Computed values

Ga2S3 (space group R-3c), ε_biax = +3.6% in the (0001) plane
functional: CHGNet 0.3.0 (machine-learned potential)
volume: 20 Å³ per atom
expt.: unstrained Ga2S3 (Cc): volume = 21.34 Å³/atom (294 K, diffraction)

Ag2In (space group P63/mmc)
functional: vdW-DF-C09
volume: 19 Å³ per atom

PdHfO3 (space group R-3), +3% strain applied along the [0001] axis
functional: PET-OMAD-S (machine-learned potential)
volume: 12 Å³ per atom

CuZnO2 (space group C2/m)
functional: r2SCAN+D3(BJ)
volume: 9 Å³ per atom